ordered RuGe0.25Si0.75 in P4/mmm, tetragonal, (1 1 0) face, 6.2 Å film
functional: DFT-HSE06
mean density of states in a window of roughly ±0.2 eV centred on EF: 0.373 states/eV per atom

Sn2YLaSb2O12 in P31m, trigonal
functional: DFT-PBEsol
CBM effective mass: 0.50 m₀

IrPt3Sc2Ge4 in C222, orthorhombic, aluminum replacing germanium (Al_Ge) (site 1 of 3), 1 in 12
functional: DFT-r2SCAN
mean density of states in a window of roughly ±0.4 eV centred on EF: 0.423 states/eV per atom

Cs5H4Br in C2/m, monoclinic, neutral hydrogen vacancy defect (Vac_H) (site 2 of 2), 30-atom cell
functional: DFT-r2SCAN
avg. 1NN radial relaxation around the defect (+ outward, − inward): 0.155 angstrom
maximum atomic displacement in the host lattice: 0.242 angstrom

mcbirneyite (V2Cu3O8), beryllium replacing copper (Be_Cu) (5-fold site), 1 in 6
functional: HISS
remark: doubtful: the cell isn't fully relaxed
calculated max. energy gap near EF: 3.886 eV
calculated energy gap between occupied and unoccupied states: 3.886 eV
net spin magnetization integrated over the cell: 5 Bohr magnetons
largest atomic spin magnetic moment: 0.820 Bohr magnetons
experiment: undoped V2Cu3O8 (P-1): band gap 2.18 eV (powder, diffuse reflectance)

TiTaSi in P31m, As substituting for Si (6-fold site), 1 in 9
functional: BEEF-vdW
remark: doubtful: it includes the strain energy of another functional's geometry
substitution energy: 0.22 eV

PdTiSi in Pnma, orthorhombic
functional: LDA (VWN)
calculated energy gap between occupied and unoccupied states: 0.000 eV

NiCo2PdGe2 in P3m1, trigonal, (11-20) face, 4.0 Å film
functional: optB86b-vdW
mean density of states in a window of roughly ±0.2 eV centred on EF: 0.987 states/eV per atom
spin polarization near the Fermi level: -47.46 %
largest atomic spin magnetic moment: 1.519 Bohr magnetons